| formula | symmetry | system | functional | theoretical band gap E_g [eV] | lab value |
|---|---|---|---|---|---|
| Al2AsSb | R3m | +1% biaxial strain in the (11-20) plane | TPSS | 0.52 | - |
| In3Ga2As2Sb3 | Cm | +1.5% uniaxial strain along [100], other dimensions held | GGA-PBE | 0.00 | - |
| AlSc2YN4 | I4/mmm, tetragonal | [100] axis strained uniaxially by +2% | GGA-PBE | 0.35 | - |
| TiHfCN | P4/mmm, tetragonal | cell parameters taken from HfZrCN | MS2 | 0.00 | - |
| PtSn3Te8 | P-3m1, trigonal | - | SCAN | 0.00 | - |
| gallium monophosphide | R-3m, rhombohedral | (11-20)-plane biaxial strain: +0.5% | PBE+D4 | 0.75 | unstrained GaP (F-43m): band gap = 2.26 eV (approximate) |
| NiHI | P63/mmc, hexagonal | [0001] axis strained uniaxially by +1.5% | GGA-PBE | 0.00 | - |
| Al3B3N4As2 | P3m1, trigonal | cell parameters taken from Al3B3N4P2 | rev-vdW-DF2 | 0.00 | - |
| Nb2Zr2HfN5 | R3m, rhombohedral | [0001] axis strained uniaxially by +1% | r²SCAN | 0.00 | - |
| HgMgS2 | P-4m2, tetragonal | - | HSE | 2.16 | - |
| V3Zr3C4 | P3m1, trigonal | - | optB88-vdW | 0.00 | - |
| CoNiAl2 | P4/mmm | -3.6% biaxial strain in the (110) plane, other dimensions held | LAK | 0.00 | - |
| Ge5Si3 | R3m, rhombohedral | - | B3PW91 | 1.53 | - |
| tetradymite-type Sb2SeTe2 | R-3m, rhombohedral | (0001)-plane biaxial strain: +2% | PBE+D3(BJ) | 0.00 | unstrained Sb2SeTe2 (R-3m): band gap = 0.34 eV (296 K, optical transmission) |
| SnTaSe4 | P-3m1, trigonal | (0001)-plane biaxial strain: +3% | optB88-vdW | 0.00 | - |
| VInSr2O6 | Fm-3m, cubic | - | r²SCAN | 1.97 | - |